Simulation summary

At the DFT (PBEsol) level, tetragonal rutile tin(IV) oxide (+1.2% biaxial strain in the (110) plane) shows a lattice constant a of 4.787 Å, a lattice constant c of 3.251 Å, a density of 6.720 g/cm³, a mean distance to the nearest neighbour of 2.075 Å, a shortest distance from Sn to its first shell of neighbours of 2.062 Å and a longest distance from Sn to its first shell of neighbours of 2.093 Å. Experimentally, unstrained SnO2 (P42/mnm) has a = 4.74, c = 3.187 Å (powder, room-temperature XRD) and a density of 6.95 g/cm³ (298 K).

According to r2SCAN meta-GGA, MoW$_{2}$VSi$_{8}$ (P2/m, No. 10) (-2% biaxial strain in the (010) plane) has a lattice constant a of 4.415 Å, a lattice constant b of 4.537 Å, a lattice constant c of 7.655 Å, a density of 8.006 g/cm³, a mean distance to the nearest neighbour of 2.516 Å and a shortest distance from V to its first shell of neighbours of 2.508 Å.

According to DFT (PBE), Zr$_{2}$Ge$_{2}$TeO (P4mm, No. 99) (at 5 GPa) has a lattice constant a of 3.489 Å, a lattice constant c of 8.910 Å, a density of 7.214 g/cm³, a mean distance to the nearest neighbour of 2.603 Å, a shortest distance from Zr to its first shell of neighbours of 2.506 Å and a longest distance from Zr to its first shell of neighbours of 2.875 Å.

At the DFT (PBE) level, Mn$_{3}$La$_{4}$Sb$_{8}$ (P$\bar{4}$m2, No. 115) shows a lattice constant a of 4.411 Å and a lattice constant c of 21.23 Å.

According to rev-vdW-DF2, MoWTe$_{4}$ (Cm, No. 8) has a lattice constant a of 14.27 Å, a lattice constant b of 3.557 Å, a lattice constant c of 6.161 Å, a density of 8.483 g/cm³, a mean distance to the nearest neighbour of 2.740 Å and a β of the conventional cell of 98.28 °.

According to DFT (PBEsol), Al$_{2}$LuLaO$_{6}$ (Imm2, No. 44) has a lattice constant a of 5.282 Å, a lattice constant b of 7.455 Å, a lattice constant c of 5.287 Å, a density of 7.399 g/cm³ and a mean distance to the nearest neighbour of 1.973 Å.

According to PBE+D3(BJ), SnTaHfS$_{6}$ (P3m1, No. 156) (at 4 GPa) has a lattice constant a of 3.479 Å, a lattice constant c of 16.48 Å, a density of 6.449 g/cm³, a mean distance to the nearest neighbour of 2.503 Å, a shortest distance from Hf to its first shell of neighbours of 2.503 Å and a longest distance from Hf to its first shell of neighbours of 2.505 Å.

At the DFT-LDA level, Ag5NiSn2 (Pmm2) shows a lattice constant a of 4.588 Å, a lattice constant b of 5.680 Å, a lattice constant c of 5.103 Å, a density of 10.43 g/cm³ and a mean distance to the nearest neighbour of 2.767 Å.

According to rVV10, CdGeSe2 (P-6m2) has a lattice constant a of 4.230 Å, a lattice constant c of 16.28 Å, a density of 4.515 g/cm³ and a mean distance to the nearest neighbour of 2.652 Å.

At the DFT (PBE) level, ZrHf$_{2}$CN$_{2}$ (C2, No. 5) (C2 order) shows a lattice constant a of 5.621 Å, a lattice constant b of 9.757 Å, a lattice constant c of 5.623 Å, a density of 11.14 g/cm³, a mean distance to the nearest neighbour of 2.274 Å and a β of the conventional cell of 109.3 °.

At the DFT (PBEsol) level, Al$_{6}$V$_{3}$Hf$_{3}$C$_{10}$ (P$\bar{3}$m1, No. 164) shows a lattice constant a of 3.255 Å, a lattice constant c of 25.91 Å, a density of 6.778 g/cm³, a mean distance to the nearest neighbour of 2.062 Å, a shortest distance from Hf to its first shell of neighbours of 2.260 Å and a longest distance from Hf to its first shell of neighbours of 2.400 Å.

At the DFT (PBE) level, trigonal Te (P3121) shows a lattice constant a of 4.489 Å, a lattice constant c of 5.949 Å and a density of 6.122 g/cm³. As measured, it has a = 4.457, c = 5.929 Å (trigonal, 300 K) and a density of 6.24 g/cm³ (hexagonal-rhombohedral, metallic).

At the DFT (PBE) level, SnGeO4 (Cmmm) (+1% biaxial strain in the (001) plane) shows a lattice constant a of 6.592 Å, a lattice constant b of 6.712 Å, a lattice constant c of 3.067 Å, a density of 6.250 g/cm³, a mean distance to the nearest neighbour of 1.962 Å and a shortest distance from O to its first shell of neighbours of 1.931 Å.

According to DFT (PBEsol), hcp palladium (P6$_{3}$/mmc, No. 194) has a lattice constant a of 2.726 Å, a lattice constant c of 4.563 Å, a density of 12.04 g/cm³, a mean distance to the nearest neighbour of 2.726 Å and a shortest distance from Pd to another atom of 2.726 Å. In the lab, Pd (Fm-3m) shows a density of 12.02 g/cm³ (wrought metal).

According to DFT (PBEsol), IrRu$_{5}$ (P$\bar{6}$m2, No. 187) (+1.6% uniaxial strain along [1-100]) has a lattice constant a of 2.726 Å, a lattice constant c of 12.74 Å, a density of 14.26 g/cm³, a mean distance to the nearest neighbour of 2.623 Å, a shortest distance from Ru to its first shell of neighbours of 2.609 Å and a longest distance from Ru to its first shell of neighbours of 2.726 Å.

At the DFT (PBEsol) level, Zn2SSe (P3m1) (+1.5% biaxial strain in the (0001) plane) shows a lattice constant a of 3.944 Å, a lattice constant c of 18.91 Å, a density of 4.729 g/cm³, a mean distance to the nearest neighbour of 2.369 Å, a shortest distance from S to its first shell of neighbours of 2.321 Å and a longest distance from S to its first shell of neighbours of 2.381 Å.

According to r2SCAN meta-GGA, titanium orthosilicate (Imm2, No. 44) (at 7.5 GPa) has a lattice constant a of 5.476 Å, a lattice constant b of 7.700 Å, a lattice constant c of 9.186 Å, a density of 2.400 g/cm³, a mean distance to the nearest neighbour of 1.644 Å and a mean distance from the Ti site to its 4 nearest neighbours of 1.796 Å.

At the DFT (PBE) level, Pt$_{6}$Co$_{2}$Nd$_{2}$As (Amm2, No. 38) shows a lattice constant a of 4.278 Å, a lattice constant b of 17.96 Å and a lattice constant c of 5.223 Å.

According to DFT (PBEsol), InAlO3 (R3c) (+2% biaxial strain in the (0001) plane) has a lattice constant a of 5.253 Å, a lattice constant c of 13.15 Å, a density of 6.018 g/cm³, a mean distance to the nearest neighbour of 1.957 Å, a shortest distance from In to its first shell of neighbours of 2.128 Å and a longest distance from In to its first shell of neighbours of 2.303 Å.

At the DFT (PBE) level, MnTiPb$_{2}$O$_{6}$ (P4/mmm, No. 123) (+2% biaxial strain in the (001) plane) shows a lattice constant a of 4.013 Å, a lattice constant c of 7.675 Å, a density of 8.236 g/cm³, a mean distance to the nearest neighbour of 2.109 Å, a shortest distance from Mn to its first shell of neighbours of 1.873 Å and a longest distance from Mn to its first shell of neighbours of 2.007 Å.

According to DFT (PBEsol), lithium metaniobate (P2$_{1}$/c, No. 14) (+3% uniaxial strain along [010]) has a lattice constant a of 6.085 Å, a lattice constant b of 8.433 Å, a lattice constant c of 9.353 Å, a density of 4.092 g/cm³, a mean distance to the nearest neighbour of 1.907 Å and a shortest distance from Li to its first shell of neighbours of 1.907 Å. Measurements on unstrained LiNbO3 (trigonal 3m, R3c) find a density of 4.64 g/cm³ (single crystal).

According to DFT (PBEsol), GeSi$_{2}$C$_{2}$Sn (Imm2, No. 44) has a lattice constant a of 3.204 Å, a lattice constant b of 3.557 Å, a lattice constant c of 15.74 Å, a density of 5.027 g/cm³ and a mean distance to the nearest neighbour of 2.019 Å.

At the PBE+D3(BJ) level, Al2SeS (P-6m2) (+3% biaxial strain in the (0001) plane) shows a lattice constant a of 3.745 Å, a lattice constant c of 15.72 Å, a density of 2.869 g/cm³, a mean distance to the nearest neighbour of 2.413 Å, a shortest distance from S to its first shell of neighbours of 2.370 Å and a longest distance from S to its first shell of neighbours of 2.370 Å.

At the PBE+U level, CoZnRbF$_{6}$ (Imma, No. 74) shows a lattice constant a of 7.238 Å, a lattice constant b of 7.486 Å and a lattice constant c of 10.48 Å.

According to DFT-LDA, Cd$_{2}$SSe (P4/mmm, No. 123) (at 2 GPa) has a lattice constant a of 3.841 Å, a lattice constant c of 5.438 Å, a density of 6.951 g/cm³ and a mean distance to the nearest neighbour of 2.716 Å.

According to DFT (PBE), TiWO$_{4}$ (Cmmm, No. 65) (+2% biaxial strain in the (010) plane) has a lattice constant a of 6.818 Å, a lattice constant b of 6.865 Å, a lattice constant c of 2.933 Å, a density of 7.154 g/cm³, a mean distance to the nearest neighbour of 2.013 Å and a shortest distance from W to its first shell of neighbours of 2.007 Å.

According to DFT (PBEsol), CdGeAs$_{4}$P$_{2}$ (P$\bar{6}$m2, No. 187) has a lattice constant a of 3.600 Å, a lattice constant c of 13.30 Å, a density of 6.081 g/cm³, a mean distance to the nearest neighbour of 2.601 Å, a shortest distance from Ge to its first shell of neighbours of 2.686 Å and a longest distance from Ge to its first shell of neighbours of 2.686 Å.

At the DFT-LDA level, Zn$_{2}$CdMgO$_{4}$ (P3m1, No. 156) shows a lattice constant a of 3.272 Å, a lattice constant c of 10.73 Å, a density of 5.533 g/cm³, a mean distance to the nearest neighbour of 1.968 Å, a shortest distance from O to its first shell of neighbours of 1.936 Å and a longest distance from O to its first shell of neighbours of 2.182 Å.

At the DFT (PBE) level, zinc-blende gallium(III) antimonide shows a lattice constant a of 6.214 Å, a density of 5.302 g/cm³ and a mean distance to the nearest neighbour of 2.691 Å. When GaSb (F-43m) is measured, a = 6.096 Å (cubic, 300 K) and the density is 5610 kg/m³, or 5.61 g/cm³ (zincblende, 298 K).

According to DFT (PBE), TiCu$_{2}$Ag (F$\bar{4}$3m, No. 216) has a lattice constant a of 6.163 Å, a density of 8.023 g/cm³ and a mean distance to the nearest neighbour of 2.669 Å.

At the DFT (PBE) level, GaAlNAs (P3m1) (+1% biaxial strain in the (0001) plane) shows a lattice constant a of 3.645 Å, a lattice constant c of 17.91 Å, a density of 4.487 g/cm³, a mean distance to the nearest neighbour of 2.107 Å, a shortest distance from As to its first shell of neighbours of 2.361 Å and a longest distance from As to its first shell of neighbours of 2.517 Å.

At the DFT (PBEsol) level, MoTi$_{4}$W$_{3}$Si$_{8}$ (Pm, No. 6) shows a lattice constant a of 5.982 Å, a lattice constant b of 3.941 Å, a lattice constant c of 9.661 Å, a density of 7.754 g/cm³, a mean distance to the nearest neighbour of 2.494 Å and a β of the conventional cell of 90.06 °.